Simulation summary

* Na2CsNbO4 (I-42m), -3% biaxial strain in the (001) plane: r²SCAN volume 17.5 Å³/atom
* NiTe (R-3m): r2SCAN+rVV10 lowest optical phonon at the zone centre (negative if imaginary) 81.20 cm⁻¹
* MgIn2SeS3 (P1): r²SCAN static dielectric constant 8.2
* BaSb2As2O11 (R-3m, rhombohedral): r²SCAN hole mass (harmonic mean over directions) 2.176 m_e
* MgHgZn2Te4 (P-4m2): HSE lowest optical phonon at the zone centre (negative if imaginary) 30.26 cm⁻¹
* Mn2LuO6 (P-31m, trigonal): SevenNet-0 (machine-learned potential) (remark: without LO-TO splitting) highest zone-center phonon frequency 676 cm-1
* La4Co2Zn2BC (I4/mmm): GGA-PBEsol formation energy -0.16 eV/atom
* In2Pt2CdSc (P-4m2, tetragonal): PET-OMAD-S (machine-learned potential) lowest optical phonon at the zone centre (negative if imaginary) 68.65 cm⁻¹
* NbLaBa2O6 (R-3, rhombohedral), ε_biax = +0.8% in the (0001) plane: GGA-PBEsol energy relative to the unstrained cell 1.417 meV/atom, mean in-plane stress, positive in tension 1.797 GPa
* Mo3Ru2Nb (Amm2, orthorhombic): r²SCAN calculated band gap 0.00 eV
* Zn2C (P-3m1, trigonal): r2SCAN-L formation energy 0.86 eV/atom
* Cu3WMo2Ti3Hf3 (Imm2, orthorhombic): GGA-PBEsol density of states within about 0.4 eV of the Fermi level 0.737 states/eV per atom, shear modulus (Hill average) 63.16 GPa, Young's modulus (Hill average) 168.1 GPa, highest zone-centre vibration of the computed cell 250.1 cm⁻¹, energy of mixing from HfTiMoCu and HfTiWCu in the F-43m structure -0.925 meV/atom, Poisson's ratio (Hill average) 0.331
* GaSiO3 (P-31m): AM05 hole mass (harmonic mean over directions) 0.589 m_e
* SnZn6O8 (Fm-3m, cubic): DFT-LDA hole mass (harmonic mean over directions) 0.815 m_e
* AlAg2 (Cmmm, orthorhombic): r²SCAN (remark: without LO-TO splitting) highest zone-center phonon frequency 242 cm-1
* CsIO3 (R3m): r²SCAN volume 20.6 Å³/atom; vs experiment: volume = 20.37 Å³/atom (296 K, diffraction)
* TiSc (P-3m1, trigonal), (2,2) superlattice: GGA-PBEsol density 3.885 g/cm³, mean distance to the nearest neighbour 2.892 Å, lattice constant a 3.073 Å, lattice constant c 9.703 Å, mean distance from Ti to its 12 nearest neighbours 2.983 Å, mean distance from Sc to its 12 nearest neighbours 3.098 Å
* GeTi2SiSb2 (P-4m2, tetragonal): GGA-PBEsol volume 17.9 Å³/atom
* Zn2MgAs2 (P-3m1, trigonal): PET-OMat-S (machine-learned potential) (remark: without LO-TO splitting) highest zone-center phonon frequency 225 cm-1
* Ge3Si3C2 (Pmm2, orthorhombic), pressure: 6 GPa: GFN1-xTB (tight binding) lowest optical phonon at the zone centre (negative if imaginary) 66.08 cm⁻¹
* MgSiSb2 (Cm): DFT-LDA formation energy 0.03 eV/atom
* AgBa2Si (R3m, rhombohedral): GGA-PBEsol density of states within about 0.2 eV of the Fermi level 0.681 states/eV per atom, mean Fermi velocity 2.640 10⁵ m/s, shear modulus (Hill average) 7.64 GPa, Young's modulus (Hill average) 19.67 GPa, elastic constant C11 49.79 GPa, elastic constant C12 9.25 GPa
* La4GeP (P4/mmm, tetragonal): GGA-PBEsol bulk modulus 58 GPa
* Mg2AsI (R3m): r²SCAN formation energy -0.87 eV/atom